Simulation summary

With rev-vdW-DF2, we obtain for Mo₆WC₇ in P6̄m2 a volume of 10.3 Å³/atom.
Calculations on ZrGe in Cmcm with RPBE yield a formation energy of -0.56 eV/atom.
Calculations on AuAg3In in R3m (+3% biaxial strain in the (0001) plane) with PET-OMAD-S (machine-learned potential) yield a volume of 18.4 Å³/atom.
Calculations on WC-type NbN in P-6m2 (+2.25% biaxial strain in the (0001) plane, other dimensions held) with DFT-LDA (remark: without LO-TO splitting) yield a highest zone-center phonon of 526 cm-1.
Calculations on V₂STe₂ in P3m1 (-1.2% isotropic strain within the (0001) plane) with MACE-MPA-0 (machine-learned potential) yield a volume of 23.6 Å³/atom.
As measured, AlLiO2 (phase not stated) has a Debye temperature of 676 K (calorimetric, low-temperature heat capacity). With r²SCAN, we obtain for tetragonal γ-AlLiO₂ an elastic constant C33 of 181.4 GPa, an elastic constant C44 of 64.87 GPa, a Poisson's ratio (Hill average) of 0.270, a longitudinal speed of sound in a polycrystal of 8.121 km/s, a transverse speed of sound in a polycrystal of 4.556 km/s and an elastic Debye temperature of 691.8 K.
Calculations on NbTaLi₂O₆ in R3 (+1% isotropic strain within the (0001) plane) with GLLB-SC yield a hole mass (harmonic mean over directions) of 2.702 m_e.
With r2SCAN+rVV10, we obtain for Cu₄TlSe₃ in P4/mmm a density of states within about 0.2 eV of the Fermi level of 0.369 states/eV per atom.
With GGA-PBE, we obtain for C15 Co₂Hf in Fd3̄m (remark: doubtful) a magnetic moment of 0.42 μB/atom.
Calculations on AlKF₄ in Cmmm with SevenNet-0+D3(BJ) (machine-learned potential) yield a lowest optical phonon at the zone centre (negative if imaginary) of 20.19 cm⁻¹.
Calculations on Ge₃Si₅C₅Sn₃ in R3m (+3% isotropic strain within the (0001) plane) with GGA-PBE yield a lattice constant a of 3.700 Å, a lattice constant c of 70.99 Å, a density of 4.584 g/cm³, a mean distance to the nearest neighbour of 2.119 Å, a shortest distance from C to its first shell of neighbours of 1.894 Å and a longest distance from C to its first shell of neighbours of 2.252 Å.
With optB88-vdW, we obtain for TiO₂-B ((010)-plane biaxial strain: +2.4%, cell clamped out of plane) an energy relative to the unstrained cell of 17.39 meV/atom and a mean in-plane stress, positive in tension of 8.998 GPa.
As measured, PtAs2 (Pa-3) has a Debye temperature of 325 K (approximate). Calculations on PtAs₂ in Pa3̄ with GGA-PBE yield a longitudinal speed of sound in a polycrystal of 4.899 km/s, a transverse speed of sound in a polycrystal of 2.845 km/s and an elastic Debye temperature of 355.1 K.
Calculations on Mg2VO4 in I41/amd with PBE+U yield a lattice constant a of 6.038 Å and a lattice constant c of 8.226 Å.
Calculations on Ga₃InO₆ in Cm (-0.8% isotropic strain within the (100) plane) with CHGNet 0.3.0 (machine-learned potential) yield a volume of 12.1 Å³/atom.
Experimentally, unstrained AgCaAs (P-62m) has a volume of 21.32 Å³/atom (diffraction). With SevenNet-l3i5 (machine-learned potential), we obtain for AgCaAs in P6₃/mmc (+2% uniaxial strain parallel to [112̄0]) a volume of 23.0 Å³/atom.